Simulation summary

AM05 run on indium nitride InN (P4_2/mnm), (001)-plane biaxial strain: -1% finished: cell volume per atom = 16.1 Å3/atom [expt.: unstrained InN (P63mc): volume = 15.39 Å³/atom (diffraction)]
SG4 run on neodymium rhodium germanide NdRh6Ge4 (P-6m2), at a pressure of 16 GPa finished: cell volume per atom = 14.3 Å3/atom
r2SCAN meta-GGA run on La4Ag3Au intermetallic (P4/mmm), at a pressure of 2 GPa finished: cell volume per atom = 26.7 Å3/atom
r2SCAN meta-GGA run on SrCd3Au4 intermetallic (P3m1) finished: cell volume per atom = 23.1 Å3/atom
PET-OMAD-S (machine-learned potential) run on Ca8Mg5Zn intermetallic (Cmmm), at a pressure of 2 GPa finished: cell volume per atom = 28.9 Å3/atom
DFT (PBEsol) run on yttrium scandium gallium nitride Y3Sc2Ga2N7 (I4/mmm) finished: cell volume per atom = 12.3 Å3/atom
DFT (PBEsol) run on WIrCu4 (F-43m) finished: cell volume per atom = 12.1 Å3/atom
DFT (PBEsol) run on cesium titanium iodide CsTiI3 (P6_3/mmc), (10-10)-plane biaxial strain: +2% finished: cell volume per atom = 37.5 Å3/atom
DFT (PBEsol) run on lanthanum copper zirconium sulfide La3CuZrS7 (P6_3), (10-10)-plane biaxial strain: +1.2% finished: cell volume per atom = 23.2 Å3/atom
r2SCAN meta-GGA run on Nb4VCo5 intermetallic (P4/mmm) finished: cell volume per atom = 13.4 Å3/atom
HSE06 hybrid DFT run on lead tin selenide Pb4SnSe5 (R-3m), at a pressure of 1.5 GPa finished: cell volume per atom = 28.1 Å3/atom
DFT (PBEsol) run on TaAl2O4 (Imma) finished: cell volume per atom = 10.2 Å3/atom